Simulation summary

- Li5HfP3 (space group C2/c), -2.4% biaxial strain in the (001) plane: GGA-PBE lattice constant a 12.99 Å, lattice constant b 5.876 Å, lattice constant c 8.536 Å, density 3.284 g/cm³, mean distance to the nearest neighbour 2.504 Å, shortest distance from Li to its first shell of neighbours 2.472 Å
- PtPdGeSi (space group Pm), +2% biaxial strain in the (010) plane: GGA-PBEsol lattice constant a 5.789 Å, lattice constant b 3.464 Å, lattice constant c 6.191 Å, density 10.76 g/cm³, mean distance to the nearest neighbour 2.473 Å, shortest distance from Pd to its first shell of neighbours 2.453 Å
- pyrite-type MgTe2, -1.5% biaxial strain in the (111) plane: GGA-PBE lattice constant a 7.059 Å, density 5.281 g/cm³, mean distance to the nearest neighbour 2.837 Å, shortest distance from Te to its first shell of neighbours 2.783 Å, longest distance from Te to its first shell of neighbours 2.960 Å, strain normal to the (111) plane 0.990 % [observed: unstrained MgTe2 (Pa-3): a = 7.025 Å (diffraction)]
- ordered Cd0.5Zn0.5TiO3 (space group R3), -1% biaxial strain in the (0001) plane: GGA-PBEsol lattice constant a 5.109 Å, lattice constant c 14.36 Å, density 5.669 g/cm³, mean distance to the nearest neighbour 1.919 Å, shortest distance from Zn to its first shell of neighbours 2.026 Å, longest distance from Zn to its first shell of neighbours 2.230 Å